First-principles data

Crystal & Symmetry & Case & Method & Remark & Result & expt. \\
\hline
FeMn & #221 & substitutional Ni on the Mn site, with 6.25% nickel & LDA & - & density of states within about 0.4 eV of the Fermi energy 1.573 states/eV per atom; spin polarisation near the Fermi level 39.67 %; net spin magnetisation per cell 44.89 μB; maximum atom-resolved spin moment 1.618 μB & - \\
ScAlO$_3$ & #146 & substitutional Mn on the Sc site (site 2 of 2), substituted fraction x = 1/8 & WC & - & net spin magnetisation per cell 4 μB; maximum atom-resolved spin moment 3.494 μB & - \\
CoCu$_2$Au$_3$In$_6$ & #10 & - & LDA & - & density of states within about 0.4 eV of the Fermi energy 0.440 states/eV per atom & - \\
MnCrFe$_8$B$_4$Si$_2$ & #87 & - & PET-OMat-S (machine-learned potential) & - & VRH shear modulus G 116.4 GPa; E$_{Hill}$ 290.5 GPa; highest Γ-point phonon frequency of the simulation cell 591.8 cm⁻¹; E$_{mix}$ (ref. MnFe$_4$B$_2$Si and CrFe$_4$B$_2$Si, both I4/mcm) 0.834 meV atom⁻¹; polycrystalline Poisson's ratio ν (Hill average) 0.248; polycrystalline longitudinal sound velocity 7.075 km/s & - \\
K$_4$HfCS$_6$ (010) & #44 & 11.3 Å slab & optB86b-vdW & - & VBM depth below vacuum 5.00 eV & - \\
2H-AuAlO2 & P63/mmc & - & PBE & - & a-axis length 2.939 Å & - \\
ordered CdS$_{0.5}$Se$_{0.5}$ & #186 & - & Stillinger-Weber (force field) & - & average volume per atom 26.2 A^3/atom & - \\
Cs2HF & R-3m & (11-20) surface, 4.3 Å film & PBEsol & - & E$_{vac}$ − E$_{CBM}$ 0.63 eV & - \\
SnZnSe2 & R3m & - & MACE-MPA-0+D3(BJ) (machine-learned potential) & - & formation energy from the elements -0.42 eV/atom & - \\
AlTaCSi & #160 & - & AM05 & doubtful: it includes the strain energy of another functional's geometry & formation energy from the elements -0.23 eV/atom & - \\
ordered Hf$_{0.5}$Ti$_{0.5}$S$_2$ & #7 & - & PW91 & doubtful & m$_e$* 2.72 mₑ & - \\
Sn$_2$SiGe$_3$ & #156 & neutral Ge self-interstitial, supercell size: 24 atoms & r2SCAN & - & density of states within about 0.4 eV of the Fermi energy 0.145 states/eV per atom & - \\
Zr$_3$Mn$_8$Al & #156 & - & PBEsol & - & density of states within about 0.4 eV of the Fermi energy 1.232 states/eV per atom & - \\
TiNbCN & #123 & - & PET-OMat-S (machine-learned potential) & - & VRH shear modulus G 150.6 GPa; E$_{Hill}$ 381.8 GPa; C11 476.2 GPa; C12 209.5 GPa; C13 136.3 GPa; C33 548.1 GPa & TiNbCN (alloy, Fm-3m): Young's modulus 460 GPa (sound velocity) \\
cubic perovskite SrHfO$_3$ & - & neutral Hf vacancy defect, supercell size: 40 atoms & PBE & - & average displacement of first-nearest-neighbor atoms away from the defect site 0.056 Å; largest displacement magnitude among host-lattice atoms 0.259 Å & - \\
AgCu$_2$Sn (100) & #31 & 6.7 Å slab & r2SCAN & doubtful: it includes the strain energy of another functional's geometry & γ$_{surf}$ 0.84 J/m^2 & - \\
RbSO2F & P21/m & H substituting for O, 25% H & r2SCAN & doubtful & net spin magnetisation per cell 0.200 μB; maximum atom-resolved spin moment 0.083 μB & - \\
TaWMo5P7 & P3m1 & neutral Mo vacancy (site 4 of 5), 42-atom cell, from the pure elements & r2SCAN & doubtful: it includes the strain energy of another functional's geometry & E$_f$ 2.52 eV & - \\
GaAlAs2 & Pmn21 & (100) surface, 10.1 Å film & LDA & - & theoretical bandgap energy 0.78 eV & - \\
wurtzite BN (11$\bar{2}$0) & - & 10.2 Å slab & LDA & doubtful: it includes the strain energy of another functional's geometry & γ$_{surf}$ 2.75 J/m^2 & - \\
Au & #139 & - & LDA & - & density of states within about 0.2 eV of the Fermi energy 0.288 states/eV per atom; average Fermi velocity 13.63 10⁵ m/s & - \\
CaMgF$_4$ & #123 & - & revPBE & - & average volume per atom 12.7 A^3/atom & - \\
cuprite (Cu$_2$O) & - & (111) surface plane, 7.2 Å slab & r2SCAN & - & VBM depth below vacuum 4.88 eV & ionisation energy 5.62 eV (cuprite, simple cubic, (111) face, 300 K, photoemission with 6 eV laser light) \\
NaInO2 & R-3m & - & PBEsol & - & average volume per atom 12.5 A^3/atom & - \\
HfZrGe2O8 & I-4 & - & r2SCAN & - & a-axis length 4.863 Å; lattice constant c 10.53 Å & - \\
GaAlAsSb & Pm & neutral Al-on-As antisite (site 1 of 4), 32-atom cell & PBEsol & doubtful: the moment doesn't fit the electron count, so bands are partly filled on this k-mesh & net spin magnetisation per cell 1.461 μB; maximum atom-resolved spin moment 0.103 μB & - \\
KCl & - & film with its surfaces parallel to the (110) planes, slab thickness of about 9 Å & PBE & - & theoretical lowest direct bandgap 4.336 eV & - \\
SnGeSiN$_4$ (010) & #11 & 7.8 Å slab & SevenNet-l3i5 (machine-learned potential) & - & γ$_{surf}$ 1.62 J/m^2 & - \\
L21 VCo$_2$Al (110) & - & 8.0 Å slab & WC & doubtful: it includes the strain energy of another functional's geometry & γ$_{surf}$ 2.51 J/m^2 & - \\
Cs4BrCl3 & Im-3m & - & PBEsol & - & mean high-frequency relative permittivity 3.028; direction-averaged n(0) 1.740; birefringence Δn (n$_e$ − n$_o$) 0.000 & - \\
HfTaNbC3 & P3m1 & (11-20) surface, 6.4 Å film & PBEsol & - & γ$_{surf}$ 3.65 J/m^2 & - \\
Tl$_2$ZnI$_3$Cl & #4 & - & PBE & - & ρ 5.059 g/cm3; mean nearest-neighbour distance 2.721 Å; a-axis length 8.101 Å; cell parameter along the b axis 7.910 Å; lattice constant c 9.684 Å; lattice angle β of the conventional cell 109.6 ° & - \\